formula  symmetry  measured  functional  result
HfNi$_{2}$B$_{2}$  #139  -  SevenNet-l3i5 (machine-learned potential)  c$_{44}$ 107.3 GPa; Poisson's ratio from the Hill-averaged bulk and shear moduli 0.292; v$_{L}$ (polycrystal) 5.773 km/s; transverse acoustic velocity v$_{T}$ in polycrystalline form 3.129 km/s; Debye temperature derived from elastic moduli 476.7 K
PbSn4Te5  R-3m  -  PET-OMat-S (machine-learned potential)  c$_{44}$ 35.70 GPa; Poisson's ratio from the Hill-averaged bulk and shear moduli 0.281; v$_{L}$ (polycrystal) 3.187 km/s; transverse acoustic velocity v$_{T}$ in polycrystalline form 1.760 km/s; Debye temperature derived from elastic moduli 181.4 K
MgIrNi$_{2}$C  #123  -  PET-OMat-S (machine-learned potential)  c$_{44}$ 55.59 GPa; Poisson's ratio from the Hill-averaged bulk and shear moduli 0.323; v$_{L}$ (polycrystal) 5.501 km/s; transverse acoustic velocity v$_{T}$ in polycrystalline form 2.813 km/s; Debye temperature derived from elastic moduli 409.4 K
InGe$_{2}$NbO$_{8}$  #119  -  PET-OMat-S (machine-learned potential)  c$_{44}$ 62.70 GPa; Poisson's ratio from the Hill-averaged bulk and shear moduli 0.333; v$_{L}$ (polycrystal) 7.079 km/s; transverse acoustic velocity v$_{T}$ in polycrystalline form 3.541 km/s; Debye temperature derived from elastic moduli 518.1 K
Zn$_{4}$Sb$_{2}$IBr  #82  -  PET-OMAD-S (machine-learned potential)  c$_{44}$ 17.67 GPa; Poisson's ratio from the Hill-averaged bulk and shear moduli 0.319; v$_{L}$ (polycrystal) 3.193 km/s; transverse acoustic velocity v$_{T}$ in polycrystalline form 1.646 km/s; Debye temperature derived from elastic moduli 179.1 K
TiTaNb$_{4}$N$_{6}$  #187  -  PET-MAD-S 1.6 (machine-learned potential)  c$_{44}$ 173.1 GPa; Poisson's ratio from the Hill-averaged bulk and shear moduli 0.197; v$_{L}$ (polycrystal) 7.392 km/s; transverse acoustic velocity v$_{T}$ in polycrystalline form 4.540 km/s; Debye temperature derived from elastic moduli 681.6 K
Ti$_{5}$Mo$_{3}$  #123  -  PET-MAD-S 1.6 (machine-learned potential)  c$_{44}$ 13.14 GPa; Poisson's ratio from the Hill-averaged bulk and shear moduli 0.425; v$_{L}$ (polycrystal) 4.971 km/s; transverse acoustic velocity v$_{T}$ in polycrystalline form 1.790 km/s; Debye temperature derived from elastic moduli 238.2 K
BaZrN2  I-42d  -  PET-MAD-S 1.6 (machine-learned potential)  c$_{44}$ 38.40 GPa; Poisson's ratio from the Hill-averaged bulk and shear moduli 0.363; v$_{L}$ (polycrystal) 4.689 km/s; transverse acoustic velocity v$_{T}$ in polycrystalline form 2.177 km/s; Debye temperature derived from elastic moduli 271.9 K
ScHfPtPd  #216  -  PBEsol  c$_{44}$ 53.38 GPa; isotropically averaged Drude plasma energy 5.812 eV; direction-averaged resistivity scaling figure of merit (ρ$_{0λ}$) 7.911 10⁻¹⁶ Ω m²; Poisson's ratio from the Hill-averaged bulk and shear moduli 0.388; v$_{L}$ (polycrystal) 4.128 km/s; transverse acoustic velocity v$_{T}$ in polycrystalline form 1.769 km/s
chalcopyrite CuBSe$_{2}$  -  -  PBEsol  c$_{44}$ 66.14 GPa; Poisson's ratio from the Hill-averaged bulk and shear moduli 0.279; v$_{L}$ (polycrystal) 5.428 km/s; transverse acoustic velocity v$_{T}$ in polycrystalline form 3.005 km/s; Debye temperature derived from elastic moduli 390.6 K
low cristobalite (SiO$_{2}$)  -  C44 67.2 GPa (Brillouin scattering), Poisson's ratio -0.16 (α-cristobalite, average over directions), Debye temperature 475 K (cristobalite, low-temperature limit); SiO2 (amorphous): transverse speed of sound 3765 m/s (293 K, fused quartz); SiO2 (amorphous, fused quartz): longitudinal speed of sound 5.96 km/s (isotropic glass)  PET-OMAD-S (machine-learned potential)  c$_{44}$ 67.70 GPa; Poisson's ratio from the Hill-averaged bulk and shear moduli -0.286; v$_{L}$ (polycrystal) 5.233 km/s; transverse acoustic velocity v$_{T}$ in polycrystalline form 4.091 km/s; Debye temperature derived from elastic moduli 528.2 K
TaNi$_{3}$  #69  -  PET-OMAD-S (machine-learned potential)  c$_{44}$ 131.6 GPa; Poisson's ratio from the Hill-averaged bulk and shear moduli 0.294; v$_{L}$ (polycrystal) 5.428 km/s; transverse acoustic velocity v$_{T}$ in polycrystalline form 2.929 km/s; Debye temperature derived from elastic moduli 426.4 K